1. L10 titanium monoaluminide: DFT-LDA mean atomic volume 15.3 Å^3/atom
2. strontium zinc antimonide (SrZn$_2$Sb$_2$) (space group P$\bar{3}$m1, no. 164): LAK (remark: doubtful: the gap is so narrow that the bands may be crossed or inverted) computed energy band gap 0.11 eV [experimental value: band gap 0.27 eV (polycrystal, thermal gap from the Seebeck maximum)]
3. ZrSiC$_2$ (space group R3m, no. 160): GGA-PBEsol directionally averaged hole effective mass (harmonic mean) 0.761 m_0
4. potassium yttrium oxide (KYO$_2$) (space group R$\bar{3}$m, no. 166): GGA-PBEsol D$_{calc}$ 4.219 g/cm3, avg. NN distance r$_{NN}$ 2.411 angstrom, lattice parameter along the a axis 3.437 angstrom, c lattice constant 18.46 angstrom, average distance from the Y site to its 6 nearest neighbors 2.292 angstrom [experimental value: a = 3.47, c = 18.6 Å (α-NaFeO2 type)]
5. yttrium scandium indium nitride (YScIn$_2$N$_4$) (space group R3m, no. 160): PET-OMat-S+D3(BJ) (machine-learned potential) K$_0$ 172 GPa
6. ordered AlP$_{0.5}$Sb$_{0.5}$ (space group P$\bar{4}$m2, no. 115), at a pressure of 2 GPa: SCAN average electron effective mass 0.26 m_0
7. wurtzite aluminium nitride (space group P6$_3$mc, no. 186), biaxially strained by +2% in the (0001) plane: LAK computed min. direct gap 4.921 eV [experimental value: unstrained AlN (wurtzite, P63mc): band gap 6.2 eV (300 K, direct)]
8. ordered Sc$_{0.5}$Ga$_{0.5}$N (space group P3m1, no. 156), biaxially strained by +1.5% in the (0001) plane: RPBE E$_{strain}$ 4.006 meV atom⁻¹, mean biaxial stress (tension positive) 3.128 GPa